[DFT (PBEsol)] Sr₄Ti₃O₁₀ (I4/mmm), under an applied pressure of 12 GPa: atomic volume = 11.7 Å3/atom
[hybrid DFT (HSE06)] Sc2GaF9 (P-3m1), -1.2% uniaxial strain along [0001]: atomic volume = 15.4 Å3/atom
[r²SCAN+SOC] cubic GeTe (Fm3̄m), under an applied pressure of 2 GPa: atomic volume = 25.7 Å3/atom; vs experimental value: GeTe (Fm-3m) at ambient pressure: volume 27.16 Å³/atom (diffraction)
[SevenNet-0 (machine-learned potential)] Ir3Co4Rh (P4mm), at 1.5 GPa: atomic volume = 12.5 Å3/atom
[PET-OMat-S (machine-learned potential)] Ag₂HgGeSeTe₃ (P1): atomic volume = 31.8 Å3/atom
[optB86b-vdW+U] BaMnAlIn₂ (P4/mmm): atomic volume = 24.7 Å3/atom
[rigid-ion Morse (force field)] rutile SnO2 (P42/mnm), +1.5% biaxial strain in the (100) plane: atomic volume = 12.1 Å3/atom; vs experimental value: unstrained SnO2 (P42/mnm): volume 11.91 Å³/atom (diffraction)
[DFT (PBEsol)] TiCo2Sn (P4/mmm), -0.5% biaxial strain in the (001) plane: atomic volume = 13.7 Å3/atom; vs experimental value: unstrained TiCo2Sn (Fm-3m): volume 13.96 Å³/atom (diffraction)